Computed values

Formula, Space group, System, Theory, Remark, Result, expt.
rhombohedral Pt3NiTe4, "R3m, No. 160", -, r2SCAN+rVV10, -, density of states within about 0.2 eV of the Fermi level 0.463 states/eV per atom, -
hexagonal MoSSe, "P-6m2, No. 187", "+2% equibiaxial strain in (0001), other strain components zero", GGA-PBE, -, computed band gap 0.31 eV, "MoSSe (P3m1): optical gap 1.68 eV (film, 1 layer, photoluminescence)"
MoS2, -, "isolated sheet, at the lattice parameters of MoSe2", GGA-PBEsol, -, electron affinity 4.78 eV, -
monoclinic HgMnSSe, "Cm, No. 8", +4.5% biaxial strain parallel to (001), DFT-LDA, -, largest spin moment on one atom 4.031 μB, -
tetragonal TbRhSi3, "I4mm, No. 107", -0.75% biaxial strain parallel to (001), CHGNet 0.3.0 (machine-learned potential), -, volume 17.0 Å³/atom, -
B8 MnO, -, -, GGA-PBE, -, density 5.424 g/cm³; mean distance to the nearest neighbour 2.216 Å; lattice constant a 3.077 Å; lattice constant c 5.299 Å; mean distance from the Mn site to its 6 nearest neighbours 2.216 Å, MnO (Fm-3m): density 5.37 g/cm³ (296 K)
RuCo2Si6, P-3m1, -, optB88-vdW, -, density of states within about 0.2 eV of the Fermi level 0.350 states/eV per atom, -
rhombohedral YSc5In2N8, "R3m, No. 160", "ε = +4.5% along [11-20], all other strain components zero", r²SCAN, doubtful, energy relative to the unstrained cell 27.57 meV/atom, -
tetragonal Ba3ZrTi2O9, "P4mm, No. 99", -, GGA-PBEsol, -, electron effective mass 0.64 m_e, -
LiNbO3-type LiTaO3, -, -, GGA-PBEsol, -, volume 10.5 Å³/atom, volume 10.56 Å³/atom (diffraction)
WMoSe4, -, "sheet, +3% biaxial strain in its plane", GGA-PBEsol, -, electron affinity 4.09 eV, -
trigonal YSc3Al2N6, "P3m1, No. 156", "P3m1 ordered phase, 25% dissimilar pairs", r²SCAN, -, volume 10.9 Å³/atom, -
Si4Ge2As3P3, -, sheet, GGA-PBEsol, -, computed smallest direct gap 1.719 eV, -
Si2As2O, Cmc21, -, HSE06@PBE, -, computed band gap 1.65 eV, -
monoclinic HfTi2NiSi4, "Pm, No. 6", -3% biaxial strain parallel to (010), PET-OMat-S (machine-learned potential), -, "energy relative to the unstrained cell 20.00 meV/atom; mean in-plane stress, positive in tension -7.609 GPa", -
WMoS3Se, P3m1, -, GFN1-xTB (tight binding), doubtful: it relaxed to a cell whose proportions differ from the given one's by over 8%, volume 17.7 Å³/atom, -
monoclinic CaCu3V4O12, "C2/m, No. 12", -, PBE+U, -, magnetic moment 0.05 μB/atom, -
orthorhombic RuIrCo, "Imm2, No. 44", -, optB88-vdW, -, magnetic moment 0.20 μB/atom, -
EuMg2Bi2, P-3m1, +0.8% biaxial strain in the (0001) plane, GGA-PBEsol, -, magnetic moment 1.40 μB/atom, "unstrained EuMg2Bi2 (trigonal CaAl2Si2-type, P-3m1): saturation moment per atom 1.36 μB (single crystal, 2 K, SQUID magnetometry)"
trigonal InB2N3, "P3m1, No. 156", -, rev-vdW-DF2, "doubtful: the average over energy may be far from the value at the Fermi level itself, and can even change the other way", density of states within about 0.4 eV of the Fermi level 0.204 states/eV per atom, -
Co3Au3Sn2, P-6m2, -, GGA-PBEsol, -, volume 15.6 Å³/atom, -
monoclinic In7AlP6As2, "Pm, No. 6", -, HSE06@PBE, -, computed band gap 1.50 eV, -
rhombohedral NiAgCu2, "R-3m, No. 166", -, EAM (force field), -, shear modulus (Hill average) 29.34 GPa; Young's modulus (Hill average) 81.11 GPa; elastic constant C11 158.0 GPa; elastic constant C12 90.02 GPa; elastic constant C13 83.81 GPa; elastic constant C33 207.4 GPa, -
rhombohedral ordered Ga0.5In0.5N, "R-3m, No. 166", "-3.6% equibiaxial strain in (0001), other strain components zero", HSE06@PBE, -, computed band gap 2.05 eV, "Ga0.5In0.5N (alloy, wurtzite, P63mc): band gap 1.75 eV (film, 295 K, optical absorption)"